Compound	Space group	System	Theory	Remark	Calculated Eg^dir [eV]	expt.
ScIn₄GaN₆	P3m1, trigonal	(0001)-plane biaxial strain: +1.5%	DFT-LDA	-	0.463	-
MgBe₂P₂	P3̄m1, trigonal	[112̄0] axis strained uniaxially by -2.4%	r²SCAN	-	2.843	-
Sb₂Se₃	-	atomically thin sheet	HSE06@PBE	-	1.253	-
zinc-blende GaP	F4̄3m, cubic	-3% biaxial strain parallel to (001), zero out-of-plane strain	PBEsol+D3(BJ)	-	2.311	unstrained GaP (zincblende, F-43m): smallest direct gap = 2.78 eV (300 K)
In₅Al₃P₇As	Cm, monoclinic	(001)-plane biaxial strain: +1.5%	WC	-	1.117	-
SnGeSi14	P-42m	-	GGA-PBE	-	0.331	-
KI	-	atomically thin sheet, using the TlI cell parameters	r²SCAN	-	4.900	-
Ba2CaWO6	Fm-3m	-1.6% biaxial strain in the (001) plane	HSE06@PBE	-	4.712	unstrained Ba2CaWO6 (I4/m): band gap = 3.6 eV (powder, diffuse reflectance)
Sr₂BiTaO₆	Pmm2, orthorhombic	-	revPBE	-	2.251	-
Al₂B₃N₅	C2, monoclinic	-	GW (G0W0@PBE)	-	5.300	-
SiC	C2/c, monoclinic	-	RPBE	doubtful: the gap is so narrow that the bands may be crossed or inverted	0.079	SiC (cubic, F-43m): smallest direct gap = 6.0 eV (300 K)
zinc-blende ZnO	-	-	GW (G0W0@PBE)	-	2.069	band gap = 3.27 eV (zinc blende)
ordered Ge₀.₂₅Si₀.₇₅	R3m, rhombohedral	(0001)-plane biaxial strain: +1.2%	PBE0	-	2.146	-
Sc2AlN3	I4/mmm	-	GW (G0W0@PBEsol)	-	1.534	-
GeBi₂Sb₂Te₇	P3m1, trigonal	-	HSE06@PBE	doubtful: the step to a band edge, which was taken from another method's bands, may not hold here	0.454	-
PbGeI₄	C2/m, monoclinic	-	PBE0@PBE	-	2.926	-
BaPbTi₂O₆	Pmm2, orthorhombic	-	MS2	-	2.473	-
w-AlN	-	-	GW (G0W0@PBE)	-	5.775	band gap = 5.9 eV (wurtzite, 300 K)
ordered Ge₀.₃₇₅Si₀.₆₂₅	Amm2, orthorhombic	[010] axis strained uniaxially by -0.8%	HSE06@PBE	-	1.101	-
Te2Ta2O9	Fdd2	-	r²SCAN	-	3.472	-
YScSi2O7	C2	-	HSE	-	6.835	-
SrIn₂SbP	P6₃mc, hexagonal	[0001] axis strained uniaxially by +1%	PBE0@PBE	doubtful: the step to a band edge, which was taken from another method's bands, may not hold here	0.541	-
ordered HfS₀.₅Se₁.₅	P3m1, trigonal	-	r²SCAN+D3(BJ)+SOC	-	1.384	HfS0.5Se1.5 (alloy, P-3m1): band gap = 1.35 eV (300 K, optical absorption edge)
Na2CO3	C2/m	+1.5% biaxial strain in the (001) plane	r²SCAN	-	4.844	-